First-principles data

O5 V2 in Cmcm by r²SCAN+rVV10 => ΔH_f -2.43 eV atom⁻¹; vs experimental value: O5 V2 (Pmmn): formation enthalpy = -373 kcal/mol (298 K)
B6 Ta1 V2 in P6/mmm by r²SCAN => ΔH_f -0.74 eV atom⁻¹
I3 Na2 Rb1 in P-3m1 by PBE => bulk elastic modulus 13 GPa
Cs2 O3 Te1 in P31m by r²SCANh => computed minimum direct band gap 4.88 eV, calculated density 4.96 g/cm³, E_compound − E_competing phases 67 meV atom⁻¹
Al1 H6 Y1 in R-3m by HSE06 => computed bandgap energy 3.06 eV
La2 O3 in R-3c by r²SCAN => average volume per atom 17.6 Å³/atom; vs experimental value: La2 O3 (Ia-3): volume = 18.62 Å³/atom (diffraction)
Ge2 Hf2 Mg1 in P4/mbm, spin-unpolarized by r²SCAN => average volume per atom 18.6 Å³/atom
N1 O4 P1 V2 in Fdd2 by r²SCAN+rVV10 => maximum altermagnetic splitting ΔE_max 0.08 eV, mean altermagnetic band splitting 0.013 eV, stabilization energy of the best altermagnetic state over the best non-altermagnetic state 23.4 meV per magnetic atom
Cl6 Cs2 Hf1 in P-3m1 by HSEsol => average volume per atom 30.3 Å³/atom
SrAu2In in Cmcm by PBE => computed bandgap energy 0.00 eV
Br1 Nb1 S1 in R3m by HSE06 => computed bandgap energy 1.13 eV
Ga1 Pt1 Zn1 in F-43m by r²SCAN => modulus of rigidity 15 GPa, Young's modulus 43 GPa